## HfFePd6 (space group P4/mmm, tetragonal)
DFT (r2SCAN) results
D(E) averaged from about 0.4 eV below to about 0.4 eV above EF: 0.499 states/eV per atom
spin polarization around the Fermi energy: -20.10 %
largest single-site spin moment (m_max): 3.687 μ_B

## TiSn3O8 (space group Immm)
revTPSS results
computed bandgap energy: 2.17 eV

## LaTaSi3 (space group P6_3/mmc, hexagonal), (11-20) surface, thickness t = 6.2 Å
optB88-vdW results
remark: doubtful: it includes the strain energy of another functional's geometry
surface energy σ: 1.65 J m⁻²

## KBr (space group R3m)
PET-OMAD-S+D3(BJ) (machine-learned potential) results
incompressibility: 18 GPa
measured: KBr (cubic, Fm-3m): bulk modulus 15.02 GPa

## YTlSeTe (space group P-6m2, hexagonal), (11-20) surface, thickness t = 10.5 Å
hybrid DFT (HSE06) results
computed direct band gap: 2.032 eV

## Mg2Ga (space group P-62m, hexagonal), Ca_Mg (13-fold site), substitution level 1/18
hybrid DFT (HSE06) results
remark: doubtful
D(E) averaged from about 0.4 eV below to about 0.4 eV above EF: 0.267 states/eV per atom

## Cs2KI3 (space group P-3m1), (11-20) surface, 5.2 Å film
DFT (r2SCAN) results
VBM depth below vacuum: 5.60 eV

## CaMg14Hf (space group P4/mmm, tetragonal), v_Mg^{×} (site 2 of 5), 32 atoms per supercell, pure elements as reference
DFT (r2SCAN) results
formation enthalpy: 0.91 eV

## K3WS4 (space group I-43m), neutral S-on-W antisite, 32-atom cell, from the pure elements
DFT (r2SCAN) results
formation enthalpy: 3.05 eV

## ferroelectric lithium niobate
DFT-PBEsol results
length of lattice vector a: 5.134 Å
cell length c: 13.82 Å
measured: a = 5.152, c = 13.869 Å (293 K, diffraction)

## HgGeO3 (space group R-3c, rhombohedral)
M08-HX results
50th-percentile optical transition energy: 14.38 eV

## SrSbO2Cl (space group Cmcm, orthorhombic), (100) surface, thickness t = 5.6 Å
vdW-DF2 results
computed bandgap energy: 1.92 eV